Computed values

[GFN1-xTB (tight binding)] wurtzite InN (P63mc), -1.6% biaxial strain in the (0001) plane: strain energy per atom = 3.760 meV per atom, average in-plane stress (tensile positive) = -2.190 GPa
[r2SCAN meta-GGA] CaF2-type cobalt disilicide: electron-phonon coupling parameter = 0.385, mean free path of electrons at room temperature = 11.14 nm
[PET-OMAD-S (machine-learned potential)] disilicon dinitride oxide (Cmc21), under 12 GPa: G_Hill = 92.79 GPa, Young's modulus (Voigt–Reuss–Hill average) = 218.8 GPa, Hill-averaged Poisson ratio = 0.179, longitudinal sound velocity vl (polycrystalline) = 8.701 km s⁻¹, vt (polycrystal) = 5.442 km s⁻¹, ΘD (elastic) = 812.0 K [expt.: Si2N2O (Cmc21) at ambient pressure: shear modulus = 92 GPa (ceramic, hot-pressed), Young's modulus = 216.5 GPa (polycrystal, 100% dense, ultrasonic pulse-echo overlap and resonance), Poisson's ratio = 0.2 (ceramic, extrapolated to zero porosity, MgO additive, ultrasonic phase comparison)]
[TPSS] tin cadmium selenide (SnCdSe2) (R-3m) (remark: doubtful: it includes the strain energy of another functional's geometry): formation energy from the elements = -0.5 eV atom⁻¹
[WC] TiRuIrAl (F-43m) (remark: doubtful: the gap is so narrow that the bands may be crossed or inverted): computed band gap Eg = 0.1 eV
[PET-OMAD-S (machine-learned potential)] lanthanum scandium phosphide (La3ScP4) (Pm-3m) (remark: doubtful: the cell and its end members may not have kept one structure): enthalpy of mixing ΔH_mix from the Fm-3m end members LaP and ScP = 103.8 meV per atom
[DFT (PBEsol)] chalcopyrite lithium aluminum telluride: conduction-band effective mass = 0.38 m₀
[PET-MAD-S 1.6 (machine-learned potential)] rubidium azide (P4/mmm): formation energy from the elements = -0.2 eV atom⁻¹ [expt.: RbN3 (I4/mcm): formation enthalpy = -0.4184 kJ/mol (298 K, tabulated standard enthalpy of formation)]
[PBE+D3] sodium lithium iodide (NaLi3I4) (Pm-3m): computed band gap Eg = 4.2 eV
[EAM (force field)] hcp silver, +1% biaxial (0001) strain at constant perpendicular cell length: softest optical mode frequency at q = 0 (negative if unstable) = 77.39 1/cm
[DFT (PBEsol)] intermetallic ScCd (Pm-3m), lattice fixed to that of AgCd: K0 = 145 GPa
[DFT (PBE)] Ge3Si (P-4m2), -3% biaxial strain parallel to (001): computed direct gap Eg,dir = 0.744 eV
[DFT (PBEsol)] cubic SrF2 (Fm-3m), -2.4% biaxial strain in the (001) plane: softest optical mode frequency at q = 0 (negative if unstable) = 231.6 1/cm, lattice thermal conductivity (κxx + κyy + κzz)/3 at room temperature = 11.86 W m⁻¹ K⁻¹, lattice thermal conductivity perpendicular to the c axis at room temperature = 11.92 W m⁻¹ K⁻¹, lattice contribution to the c-axis thermal conductivity at room temperature = 11.74 W m⁻¹ K⁻¹, isotopically pure lattice thermal conductivity κ_pure at room temperature, averaged over x, y and z = 11.88 W m⁻¹ K⁻¹ [expt.: SrF2 (Fm-3m): thermal conductivity = 8 W/(m K) (undoped); unstrained SrF2 (Fm-3m): thermal conductivity = 8.5 W/(m K) (single crystal), thermal conductivity = 8 W/(m K) (295 K)]
[DFT (PBEsol)] cristobalite-type boron phosphate, +0.5% biaxial strain parallel to (001) (remark: doubtful): hole effective mass (harmonic mean over directions) = 3.662 m₀
[PET-OMat-S (machine-learned potential)] B2 VRu: volume = 14 A^3/atom [expt.: volume = 13.50 Å³/atom (diffraction)]
[DFT (PBE)] hexagonal close-packed lanthanum, -0.75% biaxial strain parallel to (10-10): electronic density of states near the Fermi level (within about 0.2 eV) = 1.912 states/eV per atom
[DFT-LDA] AuCu3-type YIn3: electronic density of states near the Fermi level (within about 0.2 eV) = 0.436 states/eV per atom, mean magnitude of the group velocity on the Fermi surface = 7.444 10⁵ m/s
[MACE-MPA-0 (machine-learned potential)] chalcopyrite-type LiPN2, -1% axial strain in the [100] direction: volume = 9 A^3/atom [expt.: unstrained LiPN2 (I-42d): volume = 9.31 Å³/atom (diffraction)]
[GFN1-xTB (tight binding)] β-Sn (I41/amd), at 2 GPa: softest optical mode frequency at q = 0 (negative if unstable) = -53.62 1/cm
[MACE-MPA-0 (machine-learned potential)] AlBAs2 (R3m): volume = 19 A^3/atom
[LAK] titanium tantalum germanide (TiTaGe2) (P4/mmm) (remark: doubtful): mean magnitude of the group velocity on the Fermi surface = 4.544 10⁵ m/s
[DFT (PBEsol)] cesium auride (Pm-3m): conduction-band effective mass = 0.22 m₀
[r2SCAN meta-GGA] intermetallic TiAgAl2 (P4/mmm): formation energy from the elements = -0.3 eV atom⁻¹
[DFT (PBEsol)] lithium copper silicide (LiCu2Si) (Fm-3m): volume = 11 A^3/atom [expt.: volume = 12.04 Å³/atom (diffraction)]